Simulation summary

hexagonal WReS$_4$ (No. 187) was studied in MS2, where its computed band-gap energy equals 0.00 eV.
tetragonal InCuO (No. 111) was studied in PW91, where its computed band-gap energy equals 0.00 eV.
tetragonal In$_3$PSb$_2$ (No. 139) (+1.6% strain applied along the [100] axis) was studied in revPBE, where its computed band-gap energy equals 0.00 eV.
orthorhombic CsRbTl$_2$BrCl$_5$ (No. 44) was studied in HSE06@PBE, where its computed band-gap energy equals 1.27 eV.
cubic zirconium(IV) oxide (No. 225) was studied in DFT-PBEsol, where its computed band-gap energy equals 3.27 eV. In experiments on it, the band gap is 5.7 eV (cubic).
Within DFT-PBEsol, orthorhombic La$_2$AgGe$_3$Si$_3$ (No. 38) is found to have a computed band-gap energy of 0.00 eV.
Within RPBE, Nb4VC5 (R-3m) (+2% biaxial strain in the (11-20) plane, other dimensions held) is found to have a computed band-gap energy of 0.00 eV.
Ta2NbWC4 (R3m) (+1.5% shear strain between [1-100] and [11-20]) was studied in DFT-PBEsol, where its computed band-gap energy equals 0.00 eV.
Within DFT-r2SCAN, orthorhombic Pb$_2$ZrSnO$_6$ (No. 25) (+1.5% strain along the [100] axis, no transverse cell relaxation) is found to have a computed band-gap energy of 3.17 eV.
monoclinic Al$_4$PAs$_3$ (No. 8) ((001) in-plane biaxial strain of -2.25%) was studied in GW (G₀W₀@PBE), where its computed band-gap energy equals 2.21 eV.
Within HSE06@PBE, trigonal GaAlN$_2$ (No. 156) ((10$\bar{1}$0) in-plane biaxial strain of +1%) is found to have a computed band-gap energy of 3.73 eV.
hexagonal NaSnP (No. 186) (ε$_{biax}$ = +3% in the (10$\bar{1}$0) plane, all other strains zero) was studied in GW (G₀W₀@PBE), where its computed band-gap energy equals 0.85 eV. In the lab, unstrained NaSnP (P63mc) shows a band gap of 0.95 eV (powder, diffuse reflectance).